antifluorite potassium hexabromorhenate (+2.4% (001) biaxial strain, out-of-plane dimension fixed) was studied in r²SCAN (remark: not the ground state), where its magnetization M equals 0.33 μB per atom.
Sn4S5Se3 (R3m) ([1-100] axis strained uniaxially by -2.25%) was studied in GGA-PBEsol, where its energy difference ΔE with respect to the unstrained lattice equals 2.714 meV per atom and its σ_uniaxial (tensile > 0) equals -1.547 GPa.
Within PET-OMat-S (machine-learned potential), silver chloride (P63mc) is found to have an average volume per atom of 27.6 Å³ per atom. Measurements on AgCl (Fm-3m) find a volume of 21.33 Å³/atom (diffraction).
PX-phase PTO (+1.5% biaxial strain parallel to (001)) was studied in GGA-PBE, where its reciprocal of the direction-averaged inverse hole effective mass equals 1.216 m_e, its energy difference ΔE with respect to the unstrained lattice equals 1.168 meV per atom and its average of the two in-plane principal stresses (tension taken as positive) equals 1.056 GPa.
hafnia (P42/nmc) was studied in GGA-PBEsol (remark: without LO-TO splitting), where its highest-frequency Γ mode without LO–TO splitting equals 674 cm-1. In the lab, HfO2 (P21/c) shows a highest zone-centre phonon of 773 cm⁻¹ (Raman scattering).
Within GGA-PBEsol, ZrAg (P4/nmm) (at the lattice parameters of TiAg) is found to have a lowest ω_opt(Γ) (< 0 if imaginary) of 118.4 cm-1.
W5SnSi9 (Fmm2) was studied in PET-OMat-S (machine-learned potential), where its shear modulus (VRH average) equals 142.9 GPa and its modulus of elasticity (Hill average) equals 347.1 GPa.
Ta3C2Si (P63/mmc) was studied in LDA, where its D(E) averaged from about 0.4 eV below to about 0.4 eV above E_F equals 0.441 states/eV per atom.
Mg2CdZn3O6 (R3) (-1.2% uniaxial strain along [0001]) was studied in GGA-PBEsol, where its energy difference ΔE with respect to the unstrained lattice equals 0.508 meV per atom and its σ_uniaxial (tensile > 0) equals -1.161 GPa.
Within GGA-PBE, KCrAs2S7 (C2) (+2.4% biaxial strain parallel to (001)) is found to have a magnetization M of 0.27 μB per atom.
Within GGA-PBEsol, Fe6CoPt (Amm2) is found to have a ΔH_f of -0.02 eV atom⁻¹.
Within optB88-vdW, lead(II) bromide (Pnma) ([100] axis strained uniaxially by +2%) is found to have a computed smallest direct gap of 2.554 eV.
Within HSE, a sheet of GeSSe (+1.5% biaxial strain in its plane) (remark: doubtful) is found to have an EA of 5.82 eV.
Within r²SCAN, Ta2Nb2CN3 (C2/m) is found to have a D(E) averaged from about 0.2 eV below to about 0.2 eV above E_F of 0.298 states/eV per atom.
Within PBE+D4, BaAg2Se2 (I4/mmm) is found to have an average volume per atom of 24.3 Å³ per atom.
niobium phosphide (I41md) (+0.5% biaxial strain parallel to (001)) was studied in MACE-MPA-0 (machine-learned potential), where its lowest ω_opt(Γ) (< 0 if imaginary) equals 136.1 cm-1.
Ge6Si5C (P3m1) (P = 5 GPa) was studied in GGA-PBE, where its D(E) averaged from about 0.4 eV below to about 0.4 eV above E_F equals 0.102 states/eV per atom.
HZO (Pc) (+3% (001) biaxial strain, out-of-plane dimension fixed) was studied in GGA-PBE (remark: doubtful), where its reciprocal of the direction-averaged inverse hole effective mass equals 2.362 m_e.
TiSn3S4Se4 (C2/m) was studied in SevenNet-l3i5 (machine-learned potential), where its shear modulus (VRH average) equals 16.11 GPa, its modulus of elasticity (Hill average) equals 41.40 GPa, its ν_VRH equals 0.285, its longitudinal sound velocity v_l (polycrystalline) equals 3.404 km s⁻¹, its transverse sound velocity v_t of the polycrystalline aggregate equals 1.866 km s⁻¹ and its θ_D from the mean sound velocity equals 210.8 K.
Within PBE0, In2Al3BN6 (P3m1) is found to have a computed electronic band gap of 1.80 eV.
Within WC, 21R-silicon carbide (+1.6% (10-10) biaxial strain, out-of-plane dimension fixed) is found to have an effective mass of electrons of 0.45 m_e. Experimentally, unstrained SiC (α, wurtzite, P63mc) has an electron mass of 0.6 m_e.
Within WC, Sn2Ge2Se3Te (P4/mmm) (at 1 GPa) is found to have an average volume per atom of 24.8 Å³ per atom.
half-Heusler TaRuSb was studied in LDA+SOC, where its shear modulus (VRH average) equals 76.56 GPa, its modulus of elasticity (Hill average) equals 203.9 GPa, its C11 equals 301.3 GPa, its C12 equals 152.9 GPa, its C44 equals 78.18 GPa and its ν_VRH equals 0.332.
tetragonal BTO was studied in GGA-PBEsol, where its average volume per atom equals 12.8 Å³ per atom. When BaTiO3 (P4mm) is measured, the volume is 12.86 Å³/atom (diffraction).
alpha-hexacelsian (barium aluminosilicate) was studied in GGA-PBE (remark: doubtful: it includes the strain energy of another functional's geometry), where its ΔH_f equals -3.03 eV atom⁻¹. In experiments on BaAl2Si2O8 (phase not stated), the formation enthalpy is -4222.1 kJ/mol (298 K).
Within RPBE, Pb2FeNbO6 (P4/mmm) (remark: doubtful) is found to have an average volume per atom of 13.5 Å³ per atom.
Within PET-MAD-S 1.6 (machine-learned potential), In3Ga2AlN6 (Cm) is found to have an average volume per atom of 13.2 Å³ per atom.
Hf2S3Te (P3m1) was studied in LDA, where its computed electronic band gap equals 0.00 eV.
Within revPBE+D3(BJ), SnGeN2 (R-3m) is found to have a D(E) averaged from about 0.2 eV below to about 0.2 eV above E_F of 0.281 states/eV per atom and a Fermi velocity averaged over the Fermi surface of 5.053 10⁵ m/s.
Within TPSS, a two-dimensional crystal of Bi2Sb2SeS3Te2 is found to have a computed smallest direct gap of 1.277 eV.
Mg2ZnAs2 (I4/mmm) was studied in GGA-PBE, where its average volume per atom equals 23.7 Å³ per atom.
InAl3C3 (P-6m2) ([0001] axis strained uniaxially by -1%) was studied in LDA, where its computed electronic band gap equals 0.00 eV.